Simulation summary

RuAs (Pnma), -2% uniaxial strain along [001] by r²SCAN -> volume 15.2 Å³/atom
fcc iron (Fm-3m) by PBE (remark: not the ground state) -> volume 10.5 Å³/atom [experimental value: volume = 11.58 Å³/atom (diffraction)]
WNBr (P-6m2) by LDA -> volume 14.0 Å³/atom
ordered Mo0.5W0.5N (P-3m1), uniaxial [0001] strain of -1.2% by PET-OMAD-S (machine-learned potential) -> volume 9.8 Å³/atom
BaYMn2O5 (P4/mmm), uniaxial [001] strain of +2.4% by PET-OMat-S (machine-learned potential) (remark: not the ground state) -> volume 14.0 Å³/atom [experimental value: unstrained BaYMn2O5 (P4/nmm): volume = 13.08 Å³/atom (diffraction)]
rutile-type nickel fluoride by PBEsol -> volume 10.9 Å³/atom [experimental value: volume = 11.11 Å³/atom (diffraction)]
Ta2CrN3 (P-62m), 9 GPa by PBEsol -> volume 10.3 Å³/atom
HfPdSe4 (P2/m), under biaxial strain of +3% in the (100) plane by rev-vdW-DF2 -> volume 23.2 Å³/atom
WMoO6 (Pmm2), +0.75% uniaxial strain along [001] by SevenNet-l3i5 (machine-learned potential) -> volume 14.7 Å³/atom
CoCu2Al (R-3m) by PBE -> volume 12.5 Å³/atom
BiTiO3 (Pm-3m) by r²SCAN -> volume 12.3 Å³/atom
Ti5Nb2N7 (C2/m) by PET-OMAD-S (machine-learned potential) -> volume 9.7 Å³/atom
In3P2As (P3m1) by r²SCAN -> volume 26.6 Å³/atom
PbCaTi2O6 (P4/mmm), 3 GPa by PET-OMat-S (machine-learned potential) -> volume 11.9 Å³/atom
Rb4TiPtH12 (P-3m1) by PBEsol -> volume 15.4 Å³/atom
Nb2Se5 (I4/mmm), 3 GPa by SevenNet-0 (machine-learned potential) -> volume 38.3 Å³/atom